## NaIn3P2Te2 (P-4m2)
hybrid DFT (HSE06) results
remark: without LO-TO splitting
top zone-centre optical mode: 314 cm^-1

## NiCu$_{2}$ (P-3m1, #164), +1.5% uniaxial strain along [11-20]
CHGNet 0.3.0 (machine-learned potential) results
remark: without LO-TO splitting
top zone-centre optical mode: 206 cm^-1

## In2AlGaS4 (I-42m), on the lattice of In2AlGaSe4
DFT (PBEsol) results
remark: without LO-TO splitting
top zone-centre optical mode: 444 cm^-1

## In$_{3}$GaPSb$_{3}$ (R3m, #160)
DFT (r2SCAN) results
remark: without LO-TO splitting
top zone-centre optical mode: 302 cm^-1

## tetrarooseveltite (bismuth(III) arsenate)
hybrid DFT (HSE06) results
remark: without LO-TO splitting
top zone-centre optical mode: 829 cm^-1

## BiGaO$_{2}$S (P4mm, #99)
MACE-MPA-0 (machine-learned potential) results
remark: without LO-TO splitting
top zone-centre optical mode: 489 cm^-1

## Zr$_{6}$WPt (I4/mmm, #139), at 1.5 GPa
hybrid DFT (HSE06) results
remark: without LO-TO splitting
top zone-centre optical mode: 213 cm^-1

## CsRbGeCl$_{4}$ (I4mm, #107), +2% uniaxial strain along [110]
DFT (PBEsol) results
remark: without LO-TO splitting
top zone-centre optical mode: 203 cm^-1

## RuRh2Pt (I-4m2), +1% uniaxial strain along [001]
PET-OMat-S (machine-learned potential) results
remark: without LO-TO splitting
top zone-centre optical mode: 199 cm^-1

## LuZrTi$_{2}$P$_{2}$ (I4mm, #107), +0.75% biaxial strain in the (001) plane
DFT (PBEsol) results
remark: without LO-TO splitting
top zone-centre optical mode: 347 cm^-1

## CaPbC$_{4}$N$_{4}$S$_{4}$ (C2, #5)
DFT (PBEsol) results
remark: without LO-TO splitting
top zone-centre optical mode: 2036 cm^-1

## Cs$_{2}$PbF$_{6}$ (P-3m1, #164)
DFT (r2SCAN) results
remark: without LO-TO splitting
top zone-centre optical mode: 500 cm^-1

## Ba$_{5}$SrO$_{2}$Se$_{4}$ (C2/m, #12)
DFT (r2SCAN) results
remark: without LO-TO splitting
top zone-centre optical mode: 288 cm^-1

## ScAlN$_{2}$ (P4/mmm, #123)
DFT (r2SCAN) results
remark: without LO-TO splitting
top zone-centre optical mode: 654 cm^-1

## ZrNi$_{2}$Ge (P6$_{3}$/mmc, #194)
DFT (PBEsol) results
remark: without LO-TO splitting
top zone-centre optical mode: 258 cm^-1

## NbCoRuSi$_{2}$ (I-4m2, #119), on the lattice of NbCoNiSi2
HSE12 results
remark: doubtful: the cells may be in different spin or electronic states, so their differences needn't come from the stated change; without LO-TO splitting
top zone-centre optical mode: 586 cm^-1

## YScGa2 (Amm2)
DFT (PBEsol) results
remark: without LO-TO splitting
top zone-centre optical mode: 223 cm^-1

## SrAg$_{5}$ (F-43m, #216), at 0.5 GPa
hybrid DFT (HSE06) results
remark: without LO-TO splitting
top zone-centre optical mode: 205 cm^-1

## Hg$_{3}$Zn$_{3}$S$_{5}$Se (P3m1, #156)
DFT (PBEsol) results
remark: without LO-TO splitting
top zone-centre optical mode: 328 cm^-1

## Hf2B (R-3m)
DFT (PBEsol) results
remark: without LO-TO splitting
top zone-centre optical mode: 804 cm^-1

## zinc silicon arsenide (ZnSiAs$_{2}$) (R3m, #160)
DFT (r2SCAN) results
remark: without LO-TO splitting
top zone-centre optical mode: 441 cm^-1

## Sr$_{2}$Cu (Fm-3m, #225)
rev-vdW-DF2 results
remark: without LO-TO splitting
top zone-centre optical mode: 121 cm^-1

## CsBrF6 (R-3m), +1.5% biaxial strain in the (11-20) plane
hybrid DFT (HSE06) results
remark: without LO-TO splitting
top zone-centre optical mode: 591 cm^-1
lab value: unstrained CsBrF6 (R-3): highest zone-centre phonon = 562 cm⁻¹ (powder, Raman)

## K$_{3}$H$_{2}$Br (P-3m1, #164)
PBEsol+D3(BJ)-ATM results
remark: without LO-TO splitting
top zone-centre optical mode: 733 cm^-1

## VMoF6 (R-3), +2.25% uniaxial strain along [11-20]
DFT (PBEsol) results
remark: without LO-TO splitting
top zone-centre optical mode: 505 cm^-1

## ZnCd$_{3}$Te$_{4}$ (Amm2, #38)
DFT (PBEsol) results
remark: without LO-TO splitting
top zone-centre optical mode: 165 cm^-1

## Ni2GeO4 (Fd-3m)
DFT (r2SCAN) results
remark: without LO-TO splitting
top zone-centre optical mode: 740 cm^-1

## CdI2-type nickel dioxide
DFT-LDA results
remark: doubtful: it relaxed to a cell whose proportions differ from the given one's by over 8%; without LO-TO splitting
top zone-centre optical mode: 660 cm^-1

## Ga$_{3}$AlP$_{2}$Sb$_{2}$ (Cmm2, #35), +4.5% uniaxial strain along [001], other dimensions held
B3LYP results
remark: without LO-TO splitting
top zone-centre optical mode: 347 cm^-1

## α-oxygen
rVV10 results
remark: without LO-TO splitting
top zone-centre optical mode: 1495 cm^-1

## Mo$_{2}$GaC MAX phase, +1% biaxial strain in the (0001) plane
DFT (r2SCAN) results
remark: without LO-TO splitting
top zone-centre optical mode: 593 cm^-1

## La$_{2}$MnCoSi$_{6}$ (Amm2, #38), -0.75% biaxial strain in the (001) plane
DFT (PBEsol) results
remark: without LO-TO splitting
top zone-centre optical mode: 404 cm^-1